Calculated properties

According to r2SCAN+SOC, tetragonal NbZr2Si2 (space group No. 127) (remark: doubtful: it includes the strain energy of another functional's geometry) has a heat of formation of -0.91 eV atom⁻¹.
At the PBEsol level, rhombohedral Hf2LaNaO6 (space group No. 146) (remark: doubtful) shows a lowest zone-center optical phonon frequency (negative if imaginary) of 88.31 cm-1.
According to PET-MAD-S 1.6 (machine-learned potential), rhombohedral Hg3MgSeTe3 (space group No. 160) has a heat of formation of -0.45 eV atom⁻¹.
At the r²SCAN level, tetragonal NbTiGe (space group No. 139) shows a volume of 17.0 A^3/atom.
At the LDA level, CoNiZnSn (space group I-4m2) (on the lattice of CoNiZnGe) shows a magnetic moment of 0.00 Bohr magnetons per atom.
According to PBEsol+D3(BJ), cubic Ga3Ca (space group No. 221) has a heat of formation of -0.40 eV atom⁻¹.
According to r²SCAN, cubic PtTe2 (platinum ditelluride) (space group No. 227) has a volume of 29.6 A^3/atom. Experiment gives PtTe2 (P-3m1) a volume of 24.43 Å³/atom (diffraction).
At the r²SCAN level, orthorhombic ordered Hf0.75Ti0.25C (space group No. 47) shows an average DOS within approximately ±0.2 eV of the Fermi level of 0.123 states/eV per atom.